Calculated properties

ordered AlW0.5Mo0.5 [P4mm, no. 99] by r2SCAN => volume 15.3 Å³ per atom
Cl5FKNa2Pd [Cm, no. 8] by SevenNet-l3i5 (machine-learned potential) => volume 25.8 Å³ per atom
Al4Ga3P6Sb [R3m, no. 160] by r2SCAN+rVV10 => volume 21.4 Å³ per atom
N5Ta2V3 [P-6m2, no. 187] by PET-OMat-S (machine-learned potential) => volume 9.6 Å³ per atom
ordered Hf0.5Zr0.5Zn [Fm-3m, no. 225] by revTPSS => volume 17.3 Å³ per atom
As2CsMg4P [P4/mmm, no. 123] by HSE06 => volume 26.4 Å³ per atom
OSb2Se2 [C2/m, no. 12] by rVV10 => volume 25.0 Å³ per atom
Pt4Si3Ge [Pm], -2% uniaxial strain along [001] by PET-MAD-S 1.6 (machine-learned potential) => volume 15.4 Å³ per atom
Ge3S2Se [Cmcm] by PBEsol => volume 19.9 Å³ per atom
Ta2Mo [Fmmm] by SOGGA => volume 16.7 Å³ per atom
BrCaCsI3Tl [Imm2, no. 44] by HISS => volume 45.7 Å³ per atom
Au2CaGa2Sc [P-3m1, no. 164] by PBEsol => volume 19.6 Å³ per atom
CaGaIrSi [R3m, no. 160] by PBEsol => volume 19.3 Å³ per atom
HfSe6Sn2 [R-3, no. 148], +1.2% uniaxial strain along [11-20] by rVV10 => volume 27.0 Å³ per atom
InLuO8V2 [I-4m2, no. 119] by MS0 => volume 12.6 Å³ per atom
Au6Sb3Se2Te [Cm, no. 8] by r2SCAN => volume 22.8 Å³ per atom
CNb3 [Cmcm, no. 63] by r2SCAN+D3(BJ)-ATM => volume 14.3 Å³ per atom
Sr2ZnAl6 [C2/m] by PET-MAD-S 1.6 (machine-learned potential) => volume 21.7 Å³ per atom
ordered BaAu2Al0.5Ga0.5Ge [C222, no. 21] by HSE06 => volume 23.2 Å³ per atom
ordered W0.25Mo0.75 [P4/nmm, no. 129] by EAM (force field) => volume 15.8 Å³ per atom
Al6As4InSb3 [C2/m, no. 12], at 4 GPa by MACE-MPA-0 (machine-learned potential) => volume 20.2 Å³ per atom
sodium azide (NaN3) [P4/mmm, no. 123] by PBEsol => volume 13.4 Å³ per atom
AsLiMgPt [F-43m, no. 216] by PET-MAD-S 1.6 (machine-learned potential) => volume 15.2 Å³ per atom
zinc oxide (ZnO) [P3m1, no. 156] by r2SCAN+SOC => volume 11.8 Å³ per atom [measured: ZnO (P63mc): volume = 11.90 Å³/atom (293 K, diffraction)]